| compound | space group | case | theory | remark | result | observed |
|---|---|---|---|---|---|---|
| ordered Si0.5Sn0.5 | R3m | Ga-for-Si substitution (Ga(Si)) (site 5 of 5), 20% Ga substitution | revTPSS | - | density of states within about 0.4 eV of the Fermi level 0.246 states/eV per atom | - |
| NbWSe4 | P-6m2 | - | r²SCAN+D3(BJ) | - | density of states within about 0.4 eV of the Fermi level 0.394 states/eV per atom | - |
| ordered Ta0.75Nb0.25S2 | P-3m1 | - | r²SCAN+D3(BJ) | - | density of states within about 0.4 eV of the Fermi level 0.466 states/eV per atom; highest zone-centre vibration of the computed cell 383.1 cm⁻¹; energy of mixing from TaS2 and NbS2 in the P-3m1 structure -2.586 meV/atom | - |
| FeGa2S4 (iron thiogallate) | - | freestanding sheet | GGA-PBEsol | - | density of states within about 0.4 eV of the Fermi level 0.552 states/eV per atom; spin polarisation near the Fermi level -50.67 %; largest spin moment on one atom 3.072 μB | - |
| GeSb2Se4 | R-3m | neutral Se self-interstitial (Se(i)), 28-atom supercell | GGA-PBEsol | - | density of states within about 0.4 eV of the Fermi level 0.429 states/eV per atom | - |
| δ-TiH2 | Fm-3m | W substituting for Ti, 1 in 16 | r²SCAN | - | density of states within about 0.4 eV of the Fermi level 0.437 states/eV per atom | - |
| PtNi3Si8 | P4/mmm | Pd-for-Ni substitution (Pd(Ni)) (site 1 of 2), substituted fraction x = 1/6 | GGA-PBE | - | density of states within about 0.4 eV of the Fermi level 0.306 states/eV per atom | - |
| Fe2P (diiron phosphide) | P-62m | - | GGA-PBE | - | density of states within about 0.4 eV of the Fermi level 0.941 states/eV per atom; spin polarisation near the Fermi level -50.89 %; largest spin moment on one atom 2.201 μB | ordered moment = 2.2 μB (for Fe, the largest, at the site with five P neighbours, by neutron diffraction) |
| ZrSnS2Se2 | - | freestanding sheet | GGA-PBEsol | - | density of states within about 0.4 eV of the Fermi level 0.184 states/eV per atom | - |
| ordered Zr0.5Ti0.5NbB4 | Cmmm | - | GGA-PBE | - | density of states within about 0.4 eV of the Fermi level 0.262 states/eV per atom; energy of mixing from ZrNb3B8 and ZrTi3B8 in the P6/mmm structure -8.964 meV/atom | - |
| FeB-type titanium monosilicide | - | neutral Si vacancy (V(Si)), 32-atom supercell | GGA-PBE | - | density of states within about 0.4 eV of the Fermi level 0.576 states/eV per atom | - |
| Nb2WMoS8 | Pmm2 | Ta substituting for Nb (site 2 of 2), 1 in 4 | r²SCAN | doubtful: the cells may differ in a second way, such as a distortion that only some of them made, so their differences needn't come from the stated change | density of states within about 0.4 eV of the Fermi level 0.332 states/eV per atom | - |
| ordered Sn0.5Ge0.5Sb | R3m | Se-for-Sb substitution (Se(Sb)) (next to 1 Ge and 3 Sn), 6.25% Se substitution | GGA-PBEsol | - | density of states within about 0.4 eV of the Fermi level 0.345 states/eV per atom | - |
| MoSi7C8 | R3m | N-for-C substitution (N(C)) (site 5 of 8), 4.17% N substitution | GGA-PBEsol | - | density of states within about 0.4 eV of the Fermi level 0.160 states/eV per atom | - |
| Nb2AlN3 | C2/m | S-for-N substitution (S(N)) (next to 3 Al and 3 Nb), substituted fraction x = 1/18 | GGA-PBEsol | - | density of states within about 0.4 eV of the Fermi level 0.308 states/eV per atom | - |
| TiMo2CrB4 | Amm2 | - | AM05 | - | density of states within about 0.4 eV of the Fermi level 0.526 states/eV per atom; spin polarisation near the Fermi level 6.70 %; largest spin moment on one atom 0.320 μB | - |